First-principles data

[r2SCAN+rVV10] rhombohedral Mg₂GeSiO₆ (R3): computed widest gap near the Fermi level = 5.437 eV, computed gap between filled and empty levels = 5.437 eV
[PBEsol] monoclinic YLaO₃ (P2/m): computed widest gap near the Fermi level = 3.687 eV, computed gap between filled and empty levels = 3.687 eV
[PBE+D3(BJ)] dolomite (MgCaC₂O₆): computed widest gap near the Fermi level = 5.120 eV, computed gap between filled and empty levels = 5.120 eV
[PBEsol] orthorhombic Ba₂KAsBr₂ (Amm2), substitutional Lu on the Ba site (LuBa), on 1 of 8 sublattice sites (remark: doubtful: the moment doesn't fit the electron count, so bands are partly filled on this k-mesh): computed widest gap near the Fermi level = 0.917 eV, computed gap between filled and empty levels = 0.000 eV
[r2SCAN] chalcopyrite CdGeP2 (I-42d): computed widest gap near the Fermi level = 1.236 eV, computed gap between filled and empty levels = 1.236 eV [measured: band gap = 1.8 eV (chalcopyrite, 298 K)]
[PBE0+D4] monoclinic ZnBe₅O₆ (Cm): computed widest gap near the Fermi level = 7.360 eV, computed gap between filled and empty levels = 7.360 eV
[TPSS] cubic ordered Ge₂.₅Si₀.₅N₄ (F-43m), substitutional S on the N site (SN) (next to 4 Ge), on 1 of 16 sublattice sites: computed widest gap near the Fermi level = 0.708 eV, computed gap between filled and empty levels = 0.000 eV
[HSE06] Cu2O (Pn-3m): computed widest gap near the Fermi level = 1.958 eV, computed gap between filled and empty levels = 1.958 eV [measured: band gap = 2.2 eV (0 K)]
[r2SCAN] TiSn3S8 (R-3m), Te substituting for S (next to 2 Sn and 1 Ti), 1 in 16: computed widest gap near the Fermi level = 0.370 eV, computed gap between filled and empty levels = 0.370 eV
[PBE] Na2Li2Ba3SrH12 (P-4m2), Pb substituting for Li, 1 in 4 (remark: doubtful: the moment doesn't fit the electron count, so bands are partly filled on this k-mesh): computed widest gap near the Fermi level = 1.442 eV, computed gap between filled and empty levels = 0.000 eV
[LAK] tetragonal LaSi₂TaO₈ (I-4m2): computed widest gap near the Fermi level = 3.563 eV, computed gap between filled and empty levels = 3.563 eV
[HSE06@PBE] GaAl3O6 (R3), neutral O vacancy (site 2 of 2), 40-atom cell: computed widest gap near the Fermi level = 3.809 eV, computed gap between filled and empty levels = 3.809 eV [measured: GaAl3O6 (alloy, R-3c): band gap = 7.88 eV (film, XPS energy-loss onset)]
[PBE0] GaAlAsSb (R3m), neutral Al-on-Ga antisite, 28-atom cell: computed widest gap near the Fermi level = 1.219 eV, computed gap between filled and empty levels = 1.219 eV
[PBEsol0] trigonal SnSSe (P3m1): computed widest gap near the Fermi level = 1.957 eV, computed gap between filled and empty levels = 1.957 eV [measured: SnSSe (alloy, P-3m1): band gap = 1.59 eV (nanostructure, diffuse reflectance)]
[r2SCAN+D3(BJ)-ATM] monoclinic ordered Mg₀.₂₅Zn₀.₇₅O (Cm), biaxially strained by -2.4% in the (11-20) plane: computed widest gap near the Fermi level = 1.677 eV, computed gap between filled and empty levels = 1.677 eV [measured: Mg0.25Zn0.75O (alloy, wurtzite, P63mc): band gap = 3.8 eV (film, 300 K, optical absorption)]
[r2SCAN] trigonal Al₃NP₂ (P3m1), substitutional C on the N site (CN), on 1 of 4 sublattice sites: computed widest gap near the Fermi level = 0.813 eV, computed gap between filled and empty levels = 0.000 eV